## ZnPbSe2 (space group #156)
RPBE results
mean atomic volume: 33.1 Å3/atom

## TaHf2WO8 (space group Cmm2)
r2SCAN results
mean atomic volume: 12.1 Å3/atom

## ordered In0.5Al0.5Sb0.5As1.5 (space group #44)
revPBE+D4+SOC results
mean atomic volume: 27.8 Å3/atom

## Sr3Nb2S7 (space group C2/m), at 1 GPa
PBEsol results
mean atomic volume: 22.7 Å3/atom

## ordered SnPbS0.5Se1.5 (space group #6)
LDA results
mean atomic volume: 26.2 Å3/atom

## Ga3CaSr2Si3H3 (space group #146)
PET-OMat-S+D3(BJ) (machine-learned potential) results
mean atomic volume: 17.6 Å3/atom

## ZrHf2S6 (space group #71)
PBE results
mean atomic volume: 20.2 Å3/atom

## Al5Ta3 (space group #47)
PET-MAD-S 1.6 (machine-learned potential) results
mean atomic volume: 16.0 Å3/atom

## ordered Si0.5Ge0.5 (space group #44), -1.5% biaxial strain in the (100) plane
PBEsol results
mean atomic volume: 21.0 Å3/atom

## CoFe7 (space group #65)
EAM (force field) results
mean atomic volume: 11.6 Å3/atom

## Ag2PdSn (space group Pm), -1% biaxial strain in the (100) plane
PBE results
mean atomic volume: 18.2 Å3/atom

## ordered GaP0.5As0.5 (space group #8), -2% biaxial strain in the (100) plane
GFN1-xTB (tight binding) results
mean atomic volume: 22.6 Å3/atom

## Y2Al3N5 (space group R-3m)
MACE-MPA-0 (machine-learned potential) results
mean atomic volume: 10.9 Å3/atom

## Ag3LiCl4 (space group #12), +3% biaxial strain in the (001) plane
PET-MAD-S 1.6 (machine-learned potential) results
mean atomic volume: 21.0 Å3/atom

## La3ScO6 (space group R-3), -1% biaxial strain in the (11-20) plane
PET-OMAD-S (machine-learned potential) results
mean atomic volume: 16.0 Å3/atom

## NiNd2O4 (space group #139), +1% biaxial strain in the (110) plane
rigid-ion Morse (force field) results
mean atomic volume: 14.3 Å3/atom
expt.: unstrained NiNd2O4 (I4/mmm): volume = 12.96 Å³/atom (diffraction)